First-principles data

Compound, Space group, System, Functional, Mean atomic volume [Å^3/atom], measured
WSi3C4, Amm2, -4.5% biaxial strain in the (001) plane, HSE12s, 10.4, -
TeOBr2, "Pca21, no. 29", -, rVV10, 25.6, -
Sc2Al3AgSe8, Imm2, -, B1WC, 22.6, -
YLaAl4, "F-43m, no. 216", -, HSE06, 21.5, -
InAlN2, "R3m, no. 160", under biaxial strain of -1.6% in the (10-10) plane, PBEsol, 12.6, -
BaIn2Ga2, "I4/mmm, no. 139", -, r²SCAN, 25.9, -
Al2AsSb, R3m, -, PBEsol, 26.1, -
ZrTiSi4, "Amm2, no. 38", -, TM, 15.1, -
MgRh5, "P-62m, no. 189", under biaxial strain of +1% in the (0001) plane, HSE03, 14.1, -
Sn3GeC4, "Amm2, no. 38", -, PBEsol, 15.6, -
Al4P2AsSb, Amm2, -0.75% biaxial strain in the (001) plane, N12, 22.2, -
CoSi2, "I4/mcm, no. 140", -, HSE06, 11.7, CoSi2 (Fm-3m): volume 12.87 Å³/atom (diffraction)